Simulation summary

orthorhombic KCaI2Br in Cmcm, orthorhombic by DFT (r2SCAN) → heat of formation -2.07 eV/atom
cubic RhAsS in P2_13, cubic by DFT (r2SCAN) → volume per atom 16.3 Å^3/atom
hexagonal Ti2SiN in P6_3/mmc, hexagonal by DFT-PBEsol (remark: without LO-TO splitting) → highest-frequency Γ mode without LO–TO splitting 605 cm-1
trigonal In3AlAs2P2 in P3m1, trigonal by optB88-vdW (remark: doubtful: it includes the strain energy of another functional's geometry) → heat of formation -0.28 eV/atom
trigonal ordered SnS0.5Se1.5 in P-3m1, trigonal by rVV10 → heat of formation -0.35 eV/atom
tetragonal Rb2BaSrSb2 in P-4m2, tetragonal by hybrid DFT (HSE06) → electron effective mass 0.22 m0
hexagonal V2W3N5 in P-6m2, hexagonal by PET-MAD-S 1.6 (machine-learned potential) → C44 134.2 GPa, Poisson's ratio νH in the Hill approximation 0.276, polycrystalline longitudinal sound velocity 6.526 km s⁻¹, transverse sound velocity vt of the polycrystalline aggregate 3.632 km s⁻¹, θD from the mean sound velocity 567.4 K
BC8 Si, 2 GPa by DFT (r2SCAN) (remark: without LO-TO splitting) → highest-frequency Γ mode without LO–TO splitting 477 cm-1 [observed: Si (diamond cubic, Fd-3m) at ambient pressure: highest zone-centre phonon = 520 cm⁻¹ (single crystal, micro-Raman)]
tetragonal FeRh2In in P4/mmm, tetragonal, 9 GPa by DFT (r2SCAN) → net magnetic moment μ 1.15 μ_B/atom
triclinic Cd2SnGeBr8 in P-1, triclinic by r2SCAN+rVV10 (remark: doubtful) → direction-averaged hole mass mh (harmonic mean) 1.169 m0
Bi3SbS4F4 in Pm by DD-RSH-CAM → calculated energy band gap 2.55 eV
HfW3S6Te2 in P3m1 by rVV10 → heat of formation -0.74 eV/atom
Cd2Mg2S3Se in Amm2 by DFT (r2SCAN) → calculated direct gap Eg,dir 2.184 eV
Heusler Ni2MgSb by BEEF-vdW → minimum optical phonon frequency ω_min at the Γ point (imaginary modes negative) 104.8 cm-1
hexagonal BaCdCO3F2 in P6_3/m, hexagonal, at the lattice parameters of BaZnCO3F2 by hybrid DFT (HSE06) → calculated energy band gap 5.58 eV
tetragonal AlPS4 in I-4, tetragonal by DFT (r2SCAN) → volume per atom 22.7 Å^3/atom [observed: AlPS4 (P222): volume = 23.99 Å³/atom (diffraction)]